SiSTe (space group R-3m), +1.5% biaxial strain in the (0001) plane, other dimensions held; r²SCAN+D3(BJ); calculated band gap: 0.00 eV
Al3BP3As (space group Pmm2, no. 25), +1.5% biaxial strain in the (001) plane, other dimensions held; DFT (PBEsol) (remark: doubtful); static permittivity: 11.8
full-Heusler SnPd2Sc; DFT (PBEsol); volume: 17.1 Å³/atom; vs experiment: volume 17.19 Å³/atom (diffraction)
AlCuCo2 (space group I4/mmm, no. 139); OFR2; volume: 11.4 Å³/atom
LaOBr (space group P4/nmm); DFT (PBEsol); lowest optical phonon at the zone centre (negative if imaginary): 93.09 cm⁻¹; mean lattice thermal conductivity at 300 K: 4.808 W/(m K); lattice thermal conductivity across the c axis at 300 K: 6.298 W/(m K); lattice thermal conductivity along the c axis at 300 K: 1.826 W/(m K); mean lattice thermal conductivity at 300 K with a single isotope of each element: 4.842 W/(m K)
Lu2C3N6 (space group R32, no. 155), +1.5% biaxial strain in the (10-10) plane; HSE06 hybrid DFT; calculated smallest direct gap: 4.941 eV
SnHf2S4TeSe (space group Cm, no. 8); rVV10; energy of formation: -1.08 eV/atom
Al2Bi2BaO7 (space group R32, no. 155), +1.5% biaxial strain in the (0001) plane, other dimensions held; AM05; energy relative to the unstrained cell: 3.506 meV/atom; mean in-plane stress, positive in tension: 1.995 GPa
Ag3SbTe4 (space group I-42m, no. 121); AM05; energy of formation: 0.14 eV/atom
SrBaGeSe4 (space group Pm, no. 6); r2SCAN meta-GGA (remark: doubtful); mean electron mass: 0.42 m_e
Co2TaMg (space group P4/mmm, no. 123); DFT (PBEsol); volume: 13.8 Å³/atom
Mg2Ba2P2O (space group P63/mmc, no. 194); DFT (PBEsol); calculated band gap: 1.08 eV
In6N2PAs3 (space group P3m1, no. 156); DFT (PBEsol); energy of formation: 0.05 eV/atom
NaRuF6 (space group P312); r²SCAN+SOC; net moment: 0.37 μB/atom
Al3PAsSb (space group Cm, no. 8), +4.5% shear strain between [010] and [001]; PET-OMat-S+D3(BJ) (machine-learned potential) (remark: without LO-TO splitting); top optical phonon: 423 cm-1
ordered Ga0.75Al0.25N (space group P-43m, no. 215), +1.6% biaxial strain in the (001) plane; r2SCAN meta-GGA; density: 5.354 g/cm³; mean distance to the nearest neighbour: 1.923 Å; shortest distance from N to its first shell of neighbours: 1.901 Å; longest distance from N to its first shell of neighbours: 1.961 Å; strain normal to the (001) plane: -1.819 %